Formula & Space group & experiment & Method & Result \\
\hline
cubic Laves phase NbCr$_{2}$ & - & a = 6.99 Å, density = 7.7 g/cm³ (C15, 298 K) & r2SCAN & unit-cell parameter a 6.897 angstrom; calculated density 7.972 g/cm3; average distance from each atom to its closest neighbor 2.579 angstrom; minimum distance from Nb to its nearest neighbors 2.859 angstrom; longest Nb bond length in the first coordination shell 2.987 angstrom \\
RhNi$_{2}$Cu$_{5}$ & C2/m, monoclinic & - & r2SCAN & near-Fermi-level density of states (DOS, window half-width ≈ 0.2 eV) 1.004 states/eV per atom \\
Ga$_{7}$P$_{4}$Sb$_{3}$ & R3m, rhombohedral & - & PET-OMat-S (machine-learned potential) & G$_{Hill}$ 34.18 GPa; VRH-averaged elastic modulus E 85.38 GPa; elastic stiffness constant C$_{11}$ 104.8 GPa; elastic stiffness constant C$_{12}$ 31.87 GPa; elastic stiffness constant C$_{13}$ 29.70 GPa; elastic stiffness constant C$_{33}$ 118.3 GPa \\
Cd$_{6}$HgSe$_{7}$ & R3m, rhombohedral & - & PBEsol & formation energy per atom -0.5 eV/atom \\